Simulation summary

1. Hf3La4O12 (space group R-3): HSE06 hybrid DFT calculated energy band gap 5.58 eV
2. Ga2Se2Te (space group R3m): vdW-DF2 calculated energy band gap 0.00 eV
3. Al2NiNb (space group I-4m2), strained +3% in shear between [110] and [001]: r2SCAN meta-GGA calculated energy band gap 0.00 eV
4. ordered InSb0.5As0.5 (space group I2_12_12_1): GGA-PBE calculated energy band gap 0.00 eV; vs measured: InSb0.5As0.5 (alloy, zinc blende, F-43m): band gap 0.11 eV (film, 5 K, magneto-infrared transmission)
5. Hf2Ni3Si4 (space group Cmce), +3% biaxial strain in the (001) plane, other dimensions held: GGA-PBEsol calculated energy band gap 0.00 eV
6. Mg2CdWO6 (space group Imm2): HSE06@PBE calculated energy band gap 3.44 eV
7. zirconia (space group C2/m): GGA-PBEsol calculated energy band gap 4.37 eV; vs measured: ZrO2 (P21/c): band gap 5.3 eV
8. Ta2PdS3Se3, sheet, uniaxially strained in-plane by +4.8%, normal to a shortest lattice vector: GGA-PBEsol calculated energy band gap 0.00 eV
9. lithium indium diselenide (space group Pna2_1): GGA-PBEsol calculated energy band gap 1.56 eV; vs measured: band gap 2.86 eV
10. ordered GaP0.5Sb0.5 (space group Ima2): GGA-PBEsol calculated energy band gap 0.00 eV
11. NiCoWSi6 (space group P3m1): GGA-PBEsol calculated energy band gap 0.00 eV
12. In2Ga2SSe3 (space group P3m1), -1.5% biaxial strain in the (0001) plane, other dimensions held: PBE+D3(BJ) calculated energy band gap 0.66 eV